Computed values

| Crystal | Space group | System | measured | Theory | Remark | Result |
|---|---|---|---|---|---|---|
| Sr2Pd3InSn4 | P-4m2 | neutral Pd vacancy (8-fold site), 30-atom cell, from the pure elements | - | r2SCAN+SOC | doubtful: it includes the strain energy of another functional's geometry | formation energy 1.19 eV |
| tetragonal SrScPd2Al | #119 | - | - | HSE06 | - | density of states within about 0.4 eV of the Fermi level 0.550 states/eV per atom |
| orthorhombic Ni2AuGa | #51 | - | - | r²SCAN | - | density of states within about 0.2 eV of the Fermi level 0.509 states/eV per atom |
| orthorhombic V12Pt3As | #47 | - | - | r²SCAN | - | lattice constant a 4.767 Å; lattice constant b 4.775 Å; lattice constant c 9.529 Å |
| monoclinic ordered Mg0.625Zn0.375O | #10 | point defect Ca(Mg) (site 2 of 3), substituted fraction x = 1/10 | - | r²SCAN | - | calculated widest gap near the Fermi level 3.569 eV; calculated gap between filled and empty levels 3.569 eV |
| IrIn2O6 | Pnnm | - | - | LDA | - | density of states within about 0.4 eV of the Fermi level 0.562 states/eV per atom |
| CrIr2 | - | (001)-cut slab, ~8 Å thick ({0001} of the parent hexagonal lattice) | - | HSE06 | - | density of states within about 0.2 eV of the Fermi level 0.775 states/eV per atom |
| tetragonal Rb2SrCaAs2 | #115 | point defect S(As), substituted fraction x = 1/8 | - | r2SCAN+D3(BJ) | doubtful: it includes the strain energy of another functional's geometry | substitution energy -0.63 eV |
| orthorhombic V4Mo2MnFe | #25 | - | - | r²SCAN | - | calculated band gap 0.00 eV |
| Ti2Nb8Ge3Si3 | P1 | - | - | r²SCAN | - | density of states within about 0.4 eV of the Fermi level 0.621 states/eV per atom |
| Sr4CaTe5 | I4/mmm | (110) surface, 9.8 Å film | - | N12 | doubtful: it includes the strain energy of another functional's geometry | surface energy 0.26 J/m² |
| Nb5Se4 | I4/m | (101) surface, 6.4 Å film | bulk Nb5Se4 (I4/m): band gap 0 eV (a metal, no gap) | HSE06 | - | calculated band gap 0.00 eV |